Ni2ZnAs2 in Pnnm by r²SCAN+rVV10 -> total magnetic moment per atom 0.00 μ_B/atom
CaCoCrWSe6 in P1 by r2SCAN meta-GGA (remark: the magnetic order is undecided) -> total magnetic moment per atom 0.10 μ_B/atom
Pt2TeO6 in P31m by r2SCAN meta-GGA -> total magnetic moment per atom 0.00 μ_B/atom
BaRuF5 in P212121 by r2SCAN meta-GGA (remark: the magnetic order is undecided) -> total magnetic moment per atom 0.14 μ_B/atom
CoHfS3 in Pnma by r²SCAN+rVV10 -> total magnetic moment per atom 0.00 μ_B/atom
WNF in P-3 by r2SCAN meta-GGA (remark: the magnetic order is undecided) -> total magnetic moment per atom 0.01 μ_B/atom
CrMo5Te8 in P1 by r²SCAN+rVV10 -> total magnetic moment per atom 0.14 μ_B/atom
Nb4O5 in Cmmm by r2SCAN meta-GGA -> total magnetic moment per atom 0.00 μ_B/atom
LuNbO3 in Pbca by r2SCAN meta-GGA -> total magnetic moment per atom 0.00 μ_B/atom
La2MgAl in Fm-3m by r2SCAN meta-GGA -> total magnetic moment per atom 0.00 μ_B/atom
MnSnVO6 in P21/c by r²SCAN+U+rVV10 (remark: the magnetic order is undecided) -> total magnetic moment per atom 0.00 μ_B/atom
FeCoPd2Pt2 in Amm2 by r2SCAN meta-GGA -> total magnetic moment per atom 1.11 μ_B/atom
BaCo2RuO5 in P63mc by r²SCAN+U -> total magnetic moment per atom 0.00 μ_B/atom
YTiO3 in R-3 by r²SCAN+U -> total magnetic moment per atom 0.00 μ_B/atom; vs experiment: YTiO3 (orthorhombic GdFeO3-type perovskite, Pnma): saturation moment per atom = 0.16 μB (single crystal, magnetometry)
Zn2N in P-3 by r2SCAN meta-GGA -> total magnetic moment per atom 0.00 μ_B/atom
Ru4AlSi3 in I4/mmm by r2SCAN meta-GGA -> total magnetic moment per atom 0.00 μ_B/atom
Nb2HgZn2Al2Si2 in P-1 by r2SCAN meta-GGA -> total magnetic moment per atom 0.00 μ_B/atom
Sr3Y2Sb4 in Pmc21 by r²SCAN+rVV10 -> total magnetic moment per atom 0.00 μ_B/atom
rocksalt gallium nitride by r2SCAN meta-GGA -> total magnetic moment per atom 0.00 μ_B/atom
TaNF2 in P21/c by r²SCAN+rVV10 -> total magnetic moment per atom 0.00 μ_B/atom
Cs2KOsO6 in Fmm2 by r2SCAN meta-GGA (remark: the magnetic order is undecided) -> total magnetic moment per atom 0.10 μ_B/atom
BaLa5Ga3 in Pnma by r2SCAN meta-GGA -> total magnetic moment per atom 0.00 μ_B/atom
Fe11O16 in P2/m by r²SCAN+U -> total magnetic moment per atom 0.52 μ_B/atom
CuMnVI6 in P-1 by r²SCAN+U+rVV10 (remark: the magnetic order is undecided) -> total magnetic moment per atom 0.33 μ_B/atom
MgHf3Mo in P3 by r2SCAN meta-GGA -> total magnetic moment per atom 0.00 μ_B/atom
NiIn4C2 in Pm by r2SCAN meta-GGA -> total magnetic moment per atom 0.00 μ_B/atom
LiAlHO in Cm by r²SCAN+rVV10 -> total magnetic moment per atom 0.00 μ_B/atom
NaTcO(AsO4) in Pna21 by r2SCAN meta-GGA -> total magnetic moment per atom 0.00 μ_B/atom
BiInS2 in P21/m by r²SCAN+rVV10 -> total magnetic moment per atom 0.00 μ_B/atom
ScMgCCl in P63mc by r2SCAN meta-GGA -> total magnetic moment per atom 0.00 μ_B/atom
La3ScGe3 in Cc by r2SCAN meta-GGA (remark: the magnetic order is undecided) -> total magnetic moment per atom 0.04 μ_B/atom
Sr2SnWO6 in P1 by r2SCAN meta-GGA -> total magnetic moment per atom 0.00 μ_B/atom